First-principles data

Calculations on Sc2S3-type Lu2Se3 with r²SCAN yield a bulk modulus of 48 GPa.
Calculations on the (312) surface of Hf2Si (space group #140) with r2SCAN+rVV10 yield a work function Φ of 3.89 eV.
With HSE06, on the structure from r2SCAN+U, we obtain for MnTlF4 (space group #15) an electronic dielectric constant of 3.02.
Calculations on the (0001) surface of Ba8Zr3Sb4O24 (space group P-3m1) with r²SCAN yield a surface energy σ of 0.70 J m⁻².
Calculations on InAgSeS (space group #24) with r²SCAN yield an electronic dielectric constant of 7.38.
Calculations on RuCr8 (space group #148) with r²SCAN yield a site magnetic moment (max.) of 2.46 Bohr magnetons, a μ_0M_s of 0.00 T, an abs((N_↑ − N_↓)/(N_↑ + N_↓)) at EF of 0.00 % and a magnetic energy difference ΔE = E_other − EFM (lowest-energy other order) of -272 meV per magnetic atom.
Calculations on La3BiTe2 (space group Cmmm) with r²SCAN yield a bulk modulus of 56 GPa.
Calculations on ScVTe2O8 (space group P21/c) with HSE yield a calculated band gap of 3.99 eV.
With HSE, we obtain for SnLaBO5 (space group #144) a mean atomic volume of 12.8 Å³/atom.
Calculations on the (310) surface of NbTa2B2 (space group #127) with r²SCAN yield a work function Φ of 4.20 eV.
Calculations on CrAl7Bi4O18 (space group #3) with r²SCAN yield a bulk modulus of 120 GPa.
With r2SCANh, we obtain for kesterite Cu2ZnSiS4 (space group I-4) a net magnetic moment μ of 0.00 μ_B/atom.
With r2SCAN+rVV10, from the Fermi surface, we obtain for Bi3Te2Se2 (space group #12) a mean plasma energy ħω_p of 3.84 eV.
With r2SCAN's bands fitted to HSE06's (with spin-orbit coupling), we obtain for stannite SnBeCu2S4 an energy gap Eg of the band structure used, at the HSE06+SOC level of 1.16 eV.
Experiment gives CuSbS2 (Pnma) a thermal conductivity of 1.5 W/(m K) (300 K). Calculations on chalcostibite CuSbS2 (space group #62) with Boltzmann equation in r2SCAN+rVV10 yield a relative coherence contribution to the lattice thermal conductivity at 300 K (BTE, r2SCAN) of 3.74 %, a r2SCAN Boltzmann-transport lattice thermal conductivity anisotropy (highest/lowest direction) at 300 K of 2.30, a smallest principal value of the lattice thermal conductivity tensor at 300 K from the Boltzmann transport equation with r²SCAN of 2.05 W/(m K), an average phonon linewidth-to-frequency ratio at 300 K from the Boltzmann transport equation with r2SCAN of 3.48 % and a κl,avg (300 K, phonon BTE, r2SCAN) of 3.41 W/(m K).
Calculations on the (210) surface of inverse Heusler GaCoFe2 with r²SCAN yield a work function Φ of 4.27 eV.
Calculations on Dy2O2CN2 (space group #164) with r²SCAN yield a mean atomic volume of 13.9 Å³/atom.
With r2SCAN+rVV10, we obtain for Hg4Te3Se (space group #115) a net magnetic moment μ of 0.00 μ_B/atom.
Calculations on GaDy3Te2 (space group #12) with r²SCAN yield a bulk modulus of 59 GPa.
Calculations on InCu2La (space group #225) with r²SCAN yield a ΔEf of -0.29 eV/atom.
With HSE06 with independent particles, at long wavelengths, we obtain for ZrSe2 (space group #164) (wavelength: 1550) a long-wavelength refractive index (HSE06-IPA) of 3.30 and a static-limit birefringence Δn(0) at the HSE06 independent-particle level of 0.378.
Calculations on BeLiSb (space group #186) with HSE yield a calculated band gap of 1.30 eV.
With r²SCAN, we obtain for Sc5As2 (space group C2/c) a density ρ of 4.15 g cm⁻³, an energy relative to competing phases of 37 meV atom⁻¹, a cohesive energy of 4.60 eV/atom and a density of states at the Fermi level of 0.80 per eV per atom.
In experiments on Zn4B6O13 (I-43m), the band gap is 5.8 eV. Calculations on Zn4B6O13 (space group #217) with r²SCAN yield a calculated band gap of 4.10 eV.